PBEsol gives Pb2SnS3 (I4/mmm) a shear modulus (Hill average) of 32.57 GPa, a Young's modulus (Hill average) of 82.67 GPa, an elastic constant C11 of 101.2 GPa, an elastic constant C12 of 62.11 GPa, an elastic constant C13 of 15.36 GPa and an elastic constant C33 of 149.6 GPa.

PBEsol gives rocksalt lithium chloride (at p = 5 GPa) a shear modulus (Hill average) of 34.29 GPa, a Young's modulus (Hill average) of 85.45 GPa, an elastic constant C11 of 108.9 GPa, an elastic constant C12 of 29.73 GPa and an elastic constant C44 of 31.16 GPa. As measured, LiCl (B1, Fm-3m) at ambient pressure has a C12 of 22.81 GPa (single crystal, 298 K, adiabatic). As measured, LiCl (Fm-3m) at ambient pressure has a C11 of 49.4 GPa (300 K). As measured, LiCl (NaCl structure, Fm-3m) at ambient pressure has a Young's modulus of 47.97 GPa (polycrystal, 298 K, Voigt-Reuss-Hill average of single-crystal constants, from single-crystal elastic constants). As measured, LiCl (rock salt, Fm-3m) at ambient pressure has a shear modulus of 19.23 GPa (295 K, Hill average of single-crystal constants, ultrasonic pulse) and a C44 of 24.9 GPa (single crystal).

PBEsol predicts that zincblende boron monophosphide (F-43m) has a shear modulus (Hill average) of 163.3 GPa, a Young's modulus (Hill average) of 370.7 GPa, an elastic constant C11 of 346.3 GPa, an elastic constant C12 of 80.87 GPa and an elastic constant C44 of 187.6 GPa. When BP (F-43m) is measured, the shear modulus is 136 GPa, the Young's modulus is 362 GPa (polycrystal, nanoindentation), the C11 is 315 GPa (cubic, single crystal, 298 K), the C12 is 100 GPa (zincblende, 298 K, Brillouin scattering) and the C44 is 160 GPa (zincblende, 298 K, Brillouin scattering).

PBEsol predicts that GaSb (gallium(III) antimonide) (biaxially strained by -2.4% in the (001) plane) has a shear modulus (Hill average) of 31.06 GPa, a Young's modulus (Hill average) of 79.20 GPa, an energy relative to the unstrained cell of 9.432 meV/atom, a mean in-plane stress, positive in tension of -2.217 GPa, a Poisson's ratio (Hill average) of 0.275 and a longitudinal speed of sound in a polycrystal of 4.180 km/s. When unstrained GaSb (F-43m) is measured, the longitudinal speed of sound is 4.26 km/s (298 K). When unstrained GaSb (sphalerite, F-43m) is measured, the Young's modulus is 76 GPa and the Poisson's ratio is 0.3. When unstrained GaSb (zincblende, F-43m) is measured, the shear modulus is 35.4 GPa (isotropic polycrystal average).

PBEsol predicts that B1 potassium hydride has a shear modulus (Hill average) of 11.13 GPa, a Young's modulus (Hill average) of 26.70 GPa, an elastic constant C11 of 32.10 GPa, an elastic constant C12 of 6.14 GPa, an elastic constant C44 of 10.04 GPa and a highest zone-centre vibration of the computed cell of 651.4 cm⁻¹.

PBE+D3(BJ) predicts that brucite MgH2O2 has a shear modulus (Hill average) of 43.34 GPa, a Young's modulus (Hill average) of 103.8 GPa, an elastic constant C11 of 166.2 GPa, an elastic constant C12 of 46.48 GPa and an elastic constant C13 of 14.52 GPa. In experiments on it, the shear modulus is 33.4 GPa (Brillouin elastic constants), the C11 is 156.7 GPa (brucite, trigonal, single crystal, 300 K, Brillouin scattering), the C12 is 44.4 GPa (brucite (CdI2-type, trigonal), single crystal, 300 K, Brillouin spectroscopy) and the C13 is 12 GPa (brucite, trigonal, single crystal, 300 K, Brillouin scattering).

PET-OMAD-S (machine-learned potential) gives GaAs (gallium(III) arsenide) a shear modulus (Hill average) of 37.47 GPa, a Young's modulus (Hill average) of 93.97 GPa, an elastic constant C11 of 96.98 GPa, an elastic constant C12 of 46.94 GPa, an elastic constant C44 of 49.12 GPa and a highest zone-centre vibration of the computed cell of 255.1 cm⁻¹. In the lab, it shows a shear modulus of 46.6 GPa, a Young's modulus of 123 GPa, a C11 of 118 GPa (293 K), a C12 of 53.8 GPa (zinc blende, 300 K) and a C44 of 59.4 GPa (zinc blende).

PBEsol predicts that BN (F-43m) (at 6 GPa) has a shear modulus (Hill average) of 398.7 GPa, a Young's modulus (Hill average) of 902.0 GPa, an elastic constant C11 of 819.8 GPa, an elastic constant C12 of 201.3 GPa and an elastic constant C44 of 472.6 GPa. In experiments on BN (F-43m) at ambient pressure, the Young's modulus is 909 GPa (single crystal), the C11 is 820 GPa and the C44 is 480 GPa. In experiments on BN (cubic, F-43m) at ambient pressure, the shear modulus is 409 GPa and the C12 is 190 GPa (298 K).

PET-OMAD-S (machine-learned potential) predicts that Ta2RuCu (I4/mmm) has a shear modulus (Hill average) of 57.25 GPa, a Young's modulus (Hill average) of 157.8 GPa, an elastic constant C11 of 246.5 GPa, an elastic constant C12 of 190.1 GPa, an elastic constant C13 of 194.2 GPa and an elastic constant C33 of 309.4 GPa.

r²SCAN gives HfNbC2 (P4/mmm) (SL with (m, n) = (1, 1)) a shear modulus (Hill average) of 212.2 GPa, a Young's modulus (Hill average) of 507.5 GPa, a Drude plasma energy (mean over directions) of 6.203 eV, a Drude plasma energy (in the basal plane) of 5.951 eV, a Drude plasma energy (along c) of 6.679 eV and a resistivity times mean free path, ρλ (mean over directions) of 10.15 10⁻¹⁶ Ω m².

PBEsol predicts that antifluorite Li2S (Fm-3m) has a shear modulus (Hill average) of 33.70 GPa, a Young's modulus (Hill average) of 80.02 GPa, an elastic constant C11 of 86.46 GPa, an elastic constant C12 of 20.73 GPa, an elastic constant C44 of 34.27 GPa and a highest zone-centre vibration of the computed cell of 509.3 cm⁻¹.

PET-OMat-S (machine-learned potential) predicts that W5Nb3 (R32) has a shear modulus (Hill average) of 70.35 GPa, a Young's modulus (Hill average) of 191.6 GPa, an elastic constant C11 of 320.1 GPa, an elastic constant C12 of 171.9 GPa, an elastic constant C13 of 200.7 GPa and an elastic constant C33 of 295.0 GPa.